Computed values

When orthorhombic Au₂In(100) (Cmc2₁) (4.4 Å film) is calculated with DFT-PBEsol (remark: doubtful: the cells may differ in a second way, such as a distortion that only some of them made, so their differences needn't come from the stated change), the surface energy is 0.81 J/m2.
When a neutral S vacancy (site 7 of 10) in trigonal ZrTi₂Sn₂S₁₀ (P3m1) (45-atom cell, from the pure elements) is calculated with rVV10, the formation energy E_f is 1.38 eV.
When Ag on the Cu site in tetragonal La₂CoCuC (P4/mmm) (1 in 6) is calculated with DFT-r2SCAN, the lattice constant a is 5.323 Å, the c lattice constant is 3.605 Å, the average distance from the impurity site to the 8 nearest atoms is 3.259 Å and the relative change in mean atomic volume is 0.631 %.
When the (110) surface of ScNi (Pm-3m) (17.7 Å film) is calculated with DFT-HSE06, the vacuum work function is 3.57 eV.
When trigonal TaW₃MoN₅ (P3m1) is calculated with DFT-PBEsol, the mean density of states in a window of roughly ±0.4 eV centred on EF is 0.446 states/eV per atom.
We ran r²SCAN+rVV10 on the (100) surface of Y2NBi (P4/nmm) (4.5 Å film) and found that its ionisation energy is 3.75 eV.
We ran HSEsol on the (100) surface of Rb2MgCl2Br2 (I4/mmm) (12.5 Å film) (remark: doubtful: it includes the strain energy of another functional's geometry) and found that its surface energy is 0.22 J/m2.
When rhombohedral cadmium cyanamide(112̄0) (R3̄m) (5.3 Å film) is calculated with DFT-PBEsol, the computed energy gap is 2.18 eV.
We ran DFT-PBEsol on Se substituting for S (site 4 of 6) in a sheet of Sb3AsS6 (1 in 18) and found that its ΔE_sub is 0.14 eV.
When cubic Co₂FeAl (Fm3̄m) is calculated with DFT (LDA), the mean density of states in a window of roughly ±0.4 eV centred on EF is 0.686 states/eV per atom, the spin polarisation near the Fermi level is -35.06 % and the largest on-site spin moment is 2.604 μ_B. As measured, CoFe0.5Al0.5 (Pm-3m) has an ordered moment of 2.68 μB (film, 10 nm, for Fe, 300 K, XMCD sum rules).
When Mn on the Cr site in trigonal Ta₃Nb₂CrC₆ (P3m1) (1 in 4) is calculated with optPBE-vdW, the mean density of states in a window of roughly ±0.4 eV centred on EF is 0.387 states/eV per atom, the spin polarisation near the Fermi level is 6.23 %, the total spin magnetic moment of the cell is 7.578 μ_B and the largest on-site spin moment is 2.146 μ_B.
When a neutral interstitial O atom in trigonal Y₃ZnGa₃Ge₂ (P31m) (27-atom cell) is calculated with DFT-HSE06, the mean density of states in a window of roughly ±0.4 eV centred on EF is 0.282 states/eV per atom.
We ran DFT-PBEsol on orthorhombic Mg₆Sn₅Bi (Immm) and found that its mean density of states in a window of roughly ±0.4 eV centred on EF is 0.443 states/eV per atom, its G_Hill is 11.44 GPa, its Hill-averaged Young's modulus is 31.85 GPa, its isotropic Poisson ratio (VRH) is 0.392, its polycrystalline P-wave velocity is 3.419 km s⁻¹ and its S-wave velocity of the polycrystalline material is 1.438 km s⁻¹.
We ran DFT-HSE06 on a neutral Y vacancy (16-fold site) in Y4Ni2InSn4 (P-1) (33-atom cell) and found that its mean density of states in a window of roughly ±0.4 eV centred on EF is 0.383 states/eV per atom.
We ran MACE-MPA-0 (machine-learned potential) on monoclinic CuZn₂BSe₄ (C2) and found that its average volume per atom is 20.5 A^3/atom.
We ran DFT-PBEsol on a neutral Ti vacancy (site 2 of 3) in Ti5O (C2/c) (36-atom cell, Ti-rich) and found that its formation energy E_f is 2.68 eV.
We ran DFT-r2SCAN on a neutral W vacancy (next to 8 W) in cubic Nb₃W₅ (Im3̄m) (32-atom cell, Nb-rich) and found that its formation energy E_f is 5.30 eV.
When Al on the C site in rhombohedral MgSnC₂O₆ (R3̄) (1 in 14) is calculated with AM05, the total spin magnetic moment of the cell is 1 μ_B and the largest on-site spin moment is 0.138 μ_B.
We ran r²SCAN+SOC on monoclinic V₄W₅(010) (C2/m) (8.6 Å film) and found that its vacuum work function is 4.84 eV.
When tetragonal Li₂WPd₉ (P4/mmm) is calculated with DFT-HSE06, the mean density of states in a window of roughly ±0.4 eV centred on EF is 0.523 states/eV per atom.
We ran PBEsol+DMFT on a neutral F vacancy in tetragonal AgCu₂BiF₈ (I422) (24-atom cell) and found that its largest local d moment surviving at long times in the paramagnet is 0.969 μ_B and its maximum instantaneous local moment of a d shell is 0.990 μ_B.
When Te substituting for S (site 1 of 2) in 4Hb-TaS2 (P63/mmc) (1 in 24) is calculated with HSE06+D3(BJ), the mean density of states in a window of roughly ±0.4 eV centred on EF is 0.406 states/eV per atom.
We ran HISS on a neutral La vacancy in CaMg5La2 (C2/m) (32-atom cell) and found that its mean density of states in a window of roughly ±0.4 eV centred on EF is 0.627 states/eV per atom.
When rhombohedral InGa₄Al₂As₇ (R3m) is calculated with HSEsol, the computed widest gap in the density of states around EF is 0.950 eV and the computed highest occupied to lowest unoccupied eigenvalue gap is 0.950 eV.
We ran DFT-HSE06 on a neutral C antisite on the S site (next to 3 Sc and 3 Y) in trigonal YSc₃C₂S₂ (P3m1) (32-atom cell) and found that its computed highest occupied to lowest unoccupied eigenvalue gap is 0.000 eV.
We ran r²SCAN+D4 on P on the Te site in tetragonal bismuth oxytelluride (I4/mmm) (1 in 5) and found that its computed widest gap in the density of states around EF is 0.374 eV and its computed highest occupied to lowest unoccupied eigenvalue gap is 0.000 eV.
When P on the Te site (next to 6 Te) in tetragonal PbTe₃ (P4/nmm) (1 in 24) is calculated with DFT-PBEsol (remark: doubtful), the mean density of states in a window of roughly ±0.4 eV centred on EF is 0.443 states/eV per atom.
When NaCd7O8 (Fmmm) (close pair) is calculated with DFT (LDA), the mean density of states in a window of roughly ±0.4 eV centred on EF is 0.530 states/eV per atom.
When Ni on the Co site in hexagonal Sc₂CoAl₃ (P6₃/mmc) (25% Ni) is calculated with DFT-r2SCAN, the lattice constant a is 5.268 Å, the c lattice constant is 8.233 Å, the average distance from the impurity site to the 6 nearest atoms is 2.560 Å and the relative change in mean atomic volume is 0.241 %.
When monoclinic rhodium diantimonide (P2₁/c) is calculated with PET-OMat-S+D3(BJ) (machine-learned potential), the average volume per atom is 21.7 A^3/atom. In the lab, it shows a volume of 21.58 Å³/atom (diffraction).
When the (010) surface of Pb2HgS2I2 (C2/m) (4.4 Å film) is calculated with DFT-HSE06, the E_vac − E_CBM is 3.23 eV.
When a neutral Sn vacancy in monoclinic Pd₄Cu₃Sn₂ (C2/m) (36-atom cell, from the pure elements) is calculated with DFT-r2SCAN (remark: doubtful), the formation energy E_f is 2.12 eV.